DFT results

compound	space group	functional	remark	result	measured
In5P2As2Sb	Imm2	GFN1-xTB (tight binding)	without LO-TO splitting	top zone-centre optical mode 332 1/cm	-
cubic SrTiO3	No. 221	PBEsol	-	volume 12 Å³/atom	volume 11.91 Å³/atom (diffraction)